At the DFT-HSE06 level, monoclinic ordered In0.5Ga0.25Al0.25Se [C2] ((001) biaxial strain, ε∥ = +4.5%, ε⊥ = 0) shows a calculated direct gap Eg,dir of 2.518 eV.
At the DFT-r2SCAN level, tetragonal Ca2PtAuN [P4/mmm] shows a ρ of 8.406 g cm⁻³, a mean distance to the closest neighbouring atom of 2.400 Å, a cell length a of 4.989 Å, a lattice constant c of 3.859 Å and an average nearest-neighbor distance at the 2-coordinate Pt site of 1.930 Å.
According to vdW-DF-C09, trigonal HfW2S6 [P-31m] has a ΔHf of -1.1 eV per atom.
At the DFT (LDA) level, Mg4STe3 [Pmn21] shows a hole effective mass (harmonic mean over directions) of 0.778 m_e.
According to DFT-PBEsol, rhombohedral AlBAsSb [R3m] (remark: metallic, and in good metals electrons carry most of the heat; the lattice part leaves out scattering by electrons, so may be too high) has a lowest ω_opt(Γ) (< 0 if imaginary) of 56.07 cm-1, a lattice thermal conductivity at 300 K, averaged over x, y and z of 7.173 W/mK, a lattice thermal conductivity perpendicular to the c axis at 300 K of 6.840 W/mK, a phonon thermal conductivity along the c-axis at 300 K of 7.840 W/mK and an isotopically pure lattice thermal conductivity κ_pure at 300 K, averaged over x, y and z of 7.247 W/mK.
According to DFT-PBEsol, Ta2O5 [Pmmn] (+2% uniaxial strain along [001], other dimensions held) has a total energy per atom referenced to zero strain of 5.847 meV atom⁻¹ and a tension-positive uniaxial stress of 6.322 GPa.
According to DFT-r2SCAN, tetragonal Fr2LuAgI5Br [I4mm] has an electron effective mass m* of 0.25 m_e.
At the MS1 level, hexagonal SnCdSeTe [P63mc] shows an electron effective mass m* of 0.14 m_e.
At the DFT-r2SCAN level, Ga5PAs4 [I-4m2] shows a calculated direct gap Eg,dir of 1.204 eV. When GaP0.2As0.8 (alloy, F-43m) is measured, the band gap is 1.67 eV (polycrystal, 1e+17 carriers per cm³, 300 K, direct, electroreflectance).
According to DFT-HSE06, tetragonal RbCoSe2 [I-4m2] (remark: without LO-TO splitting) has a highest optical phonon frequency at Γ of 272 cm-1.
According to DFT-PBEsol, tetragonal ZnO [I4/m] has a V/N of 14 Å³ per atom. When ZnO (P63mc) is measured, the volume is 11.90 Å³/atom (298 K, diffraction).
At the DFT (LDA) level, orthorhombic ordered Cs0.75K0.25I [Cmmm] shows a θD from the mean sound velocity of 122.0 K.